Computed values

formula & symmetry & case & functional & remark & atomic volume [Å3/atom] & experiment \\
\hline
TiHfSr$_2$O$_6$ & P4/mmm & - & DFT (PBEsol) & - & 12.8 & - \\
WSi & P-6m2 & - & AM05 & - & 14.6 & - \\
cinnabar-phase HgSe & P3121 & - & DFT-LDA & - & 22.3 & HgSe (F-43m): volume 28.07 Å³/atom (diffraction) \\
Ga$_3$AlN$_2$AsP & Cm & - & MACE-MPA-0 (machine-learned potential) & - & 16.1 & - \\
CdSiN$_2$ & P3m1 & - & DFT (PBE) & - & 12.5 & - \\
rutile chromium dioxide & P4$_2$/mnm & - & PET-OMat-S (machine-learned potential) & - & 10.0 & volume 9.50 Å³/atom (diffraction) \\
manganese selenide (MnSe) & R$\bar{3}$m & - & MACE-MPA-0 (machine-learned potential) & - & 20.1 & MnSe (P63mc): volume 24.70 Å³/atom (diffraction) \\
Th2Cu & I4/mcm & - & MACE-MPA-0 (machine-learned potential) & - & 26.1 & volume 26.00 Å³/atom (diffraction) \\
gadolinium cuprate (Gd$_2$CuO$_4$) & I4/mmm & -3% biaxial strain in the (001) plane & DFT (PBE) & - & 12.5 & unstrained Gd2CuO4 (I4/mmm): volume 12.75 Å³/atom (diffraction) \\
CuLi$_2$Sb & Fm$\bar{3}$m & - & vdW-DF-cx & - & 15.6 & - \\
Ga$_3$InTeSe$_3$ & P3m1 & - & PBE+D3(BJ) & - & 27.0 & - \\
ordered Si$_{0.5}$Ge$_{0.5}$ & P3m1 & - & GFN1-xTB (tight binding) & - & 23.0 & - \\
ordered Zr$_{0.5}$Ti$_{0.5}$Se$_2$ & P$\bar{4}$m2 & - & MACE-MPA-0 (machine-learned potential) & - & 22.7 & Zr0.5Ti0.5Se2 (P2/m): volume 23.13 Å³/atom (diffraction) \\
epsilon-iron & - & - & DFT (PBE) & doubtful & 10.2 & Fe (Im-3m): volume 11.76 Å³/atom (298 K, diffraction) \\
Ti$_2$ZrBa$_3$O$_9$ & Cmm2 & - & r2SCAN meta-GGA & - & 13.6 & - \\
MgZnSe2 & Cm & +0.8% biaxial strain in the (100) plane & r2SCAN meta-GGA & - & 24.7 & - \\
Mg2ScTa & Pmm2 & - & PET-OMat-S (machine-learned potential) & - & 20.8 & - \\
silica (SiO$_2$) & Pna2$_1$ & +3% biaxial strain in the (001) plane & vdW-DF2 & - & 14.9 & unstrained SiO2 (P3121): volume 12.56 Å³/atom (diffraction) \\
ordered Sc$_{0.8}$In$_{0.2}$N & R$\bar{3}$m & - & SevenNet-l3i5+D3(BJ) (machine-learned potential) & - & 11.5 & - \\
CuPbCaO$_3$ & Imm2 & at 2.5 GPa & PET-OMat-S (machine-learned potential) & - & 13.9 & - \\
antimony triselenide (Sb$_2$Se$_3$) & P2$_1$/m & - & r2SCAN meta-GGA & - & 29.8 & Sb2Se3 (Pnma): volume 26.92 Å³/atom (diffraction) \\
FeCo$_3$ & P$\bar{3}$m1 & - & EAM (force field) & - & 11.2 & - \\
Pb$_2$BiSbO$_6$ & P4/mmm & at 4 GPa & MACE-MPA-0 (machine-learned potential) & - & 15.4 & - \\
zirconium tetrafluoride (ZrF$_4$) & P2/c & - & SevenNet-l3i5+D3(BJ) (machine-learned potential) & - & 12.5 & ZrF4 (P42/m): volume 12.04 Å³/atom (293 K, diffraction) \\
4H-silicon carbide & - & -1% biaxial strain in the (0001) plane & DFT-LDA & - & 9.9 & unstrained SiC (R3m): volume 10.36 Å³/atom (diffraction) \\
TiZrCaSrO$_6$ & F$\bar{4}$3m & - & MACE-MPA-0 (machine-learned potential) & - & 13.2 & - \\
ordered GaP$_{0.25}$As$_{0.75}$ & R3m & -1.5% uniaxial strain along [0001] & GFN1-xTB (tight binding) & - & 23.4 & - \\
MgZnHf2O6 & R3 & - & DFT (PBEsol) & - & 11.4 & - \\
Ni$_2$Sc & Fd$\bar{3}$m & - & DFT (PBE) & - & 13.8 & volume 13.72 Å³/atom (diffraction) \\
Li3N & P6/mmm & +3% biaxial strain in the (10-10) plane & DFT (PBEsol) & - & 11.4 & unstrained Li3N (P6/mmm): volume 11.36 Å³/atom (diffraction) \\
GeSi2O6 & C2 & -1.6% uniaxial strain along [001] & rigid-ion Morse (force field) & - & 13.6 & - \\
NiSe & Fm-3m & +1% biaxial strain in the (001) plane & DFT (PBEsol) & - & 14.9 & unstrained NiSe (P63/mmc): volume 15.51 Å³/atom (diffraction) \\